Simulation summary

At the rev-vdW-DF2 level, FeZnTe₂ in P-4m2 (ε_biax = +3.6% in the (001) plane, all other strains zero) shows a net moment of 0.00 μB/atom.

According to PBE, Fe₂CoPd in P4/mmm (biaxially strained by -3% in the (001) plane) has a net moment of 1.89 μB/atom.

According to r²SCAN, WCrO4 in P-421m has a net moment of 0.00 μB/atom.

According to r²SCAN, Co₃As₄O₁₄ in P-1 has a net moment of 0.15 μB/atom.

According to r2SCAN+D3(BJ), Cu₂Cd₃Sn₃O₈ in P4mm has a net moment of 0.02 μB/atom.

At the r²SCAN level, TiTa₃O₈ in P2/m shows a net moment of 0.08 μB/atom.

According to PBEsol, TiMnSi₂ in P2₁ has a net moment of 0.12 μB/atom.

At the revPBE level, Mn₃Zn₂Tl in P4/mmm shows a net moment of 1.73 μB/atom.

According to PBE+U, HoB₂ in P6/mmm (biaxially strained by -2% in the (0001) plane) has a net moment of 1.37 μB/atom. In experiments on HoB2 (P6/mmm), the net moment is 3 μB/atom (in a field of 5 T, at 2 K, by magnetisation, on a single crystal).

At the r2SCAN+rVV10 level, Rb₂AgTiF₆ in Fm-3m shows a net moment of 0.10 μB/atom.

According to HSE06, NiNbO₄ in P2/c has a net moment of 0.17 μB/atom.

At the LDA level, a 2D sheet of FeTe shows a net moment of 0.99 μB/atom.

According to PBEsol, LaSbFe2O6 in R32 has a net moment of 0.60 μB/atom.

At the PBE level, Ni₄PbP₁₀ in R3m shows a net moment of 0.00 μB/atom.

At the LAK level, Ta₂Cr₃NbC₆ in Pmmm (uniaxially strained by +0.75% along [010]) shows a net moment of 0.63 μB/atom.

According to PBEsol, MnCo6 in Cmcm (remark: doubtful) has a net moment of 0.88 μB/atom.

According to PBE+U, MnIO₄ in Pnma has a net moment of 0.67 μB/atom.

According to TPSS, CrFePd₆ in I4mm has a net moment of 0.85 μB/atom.

According to PBE, Cr₂Ni₁₂P₇ in P-6 has a net moment of 0.19 μB/atom.

At the PBEsol level, Sr₂HfMnO₆ in P4/mmm (remark: not the ground state) shows a net moment of 0.31 μB/atom.

At the LDA (VWN) level, Re2S3Se in P3m1 shows a net moment of 0.00 μB/atom.

At the r²SCAN level, Ni in Im-3m shows a net moment of 0.61 μB/atom. In the lab, Ni (bcc, Im-3m) shows a saturation moment per atom of 0.52 μB (film, grown on GaAs(100), thickness up to 3.5 nm).

At the optB86b-vdW level, YMn₂GeC in Cmcm (ferromagnetic) shows a net moment of 0.52 μB/atom.

At the PBEsol level, SbFeO2F2 in C2/c (at 6 GPa) shows a net moment of 0.00 μB/atom.

According to r²SCAN, Fe3Co5 in Pmm2 (+1.6% biaxial strain in the (010) plane) has a net moment of 2.03 μB/atom.

According to AM05, MnCoNi₂ in Pmmm (uniaxially strained by -2.4% along [100]) has a net moment of 0.00 μB/atom.

According to PBEsol, BaCaIrO4 in I4mm (on the lattice of BaSrIrO4) has a net moment of 0.02 μB/atom.

According to PBE, W₂CoAl₅ in P4/mmm has a net moment of 0.20 μB/atom.

According to LDA, CsCl-type GdCd in Pm-3m has a net moment of 3.69 μB/atom.

At the SCAN level, V₃Ga in P6₃/mmc shows a net moment of 0.48 μB/atom.

At the PBE level, FePt2Ni in P4/mmm shows a net moment of 1.19 μB/atom.

According to PBE, Hf₉ReMn₃As in P6₃/mmc has a net moment of 0.00 μB/atom.